Task: estimate the DFT (r2SCAN) result for triclinic TaAl2CaS6 [P-1, #2].
Answer: computed Eg^dir 0.52 eV

Task: estimate the DFT (r2SCAN) result for monoclinic TaTiCuO5 [P21/c, #14].
Answer: modulus of rigidity 37.7 GPa and E-modulus 96.8 GPa

Q: What does hybrid DFT (HSE06) give for BN [P63/mmc]?
A: The computed Eg^dir is 6.08 eV.
As measured, BN (hexagonal (h-BN), P63/mmc) has a smallest direct gap of 6.45 eV (film, doped, 300 K, photocurrent excitation spectroscopy).

Task: estimate the DFT (r2SCAN) result for rhombohedral RuSnBaO5 [R3m, #160].
Answer: crystallographic density Dx 7.13 g/cm^3, ΔE vs. competing phases 51 meV/atom, atomisation energy per atom 5.16 eV atom⁻¹ and electronic DOS g(EF) 0.11 per eV per atom

Task: estimate the HSE06 with spin-orbit coupling result for orthorhombic BiLiS2 [Pnma, #62].
Answer: computed bandgap energy 1.83 eV

Task: estimate the DFT (r2SCAN) result for triclinic NbLaBaO5 [P1, #1].
Answer: computed Eg^dir 3.08 eV

Q: What does DFT (r2SCAN) give for orthorhombic NbO5P [Pnma, #62]?
A: The formation enthalpy is -2.70 eV atom⁻¹.

Task: estimate the DFT (r2SCAN) result for trigonal Cr3Pt2O7 [P3, #143].
Answer: formation enthalpy -1.67 eV atom⁻¹